Computed values

With r2SCAN+U, we obtain for monoclinic copper molybdate (CuMoO₄) (P2/c) a volume per atom of 10.9 Å³/atom. Measurements on CuMoO4 (P-1) find a volume of 11.13 Å³/atom (diffraction).
Calculations on tetragonal Mg₃Ge₂ (P4₃2₁2) with r2SCAN yield a reflection dip wavelength λ_dip of 720 nm and a reflectivity at the dip of 62 %.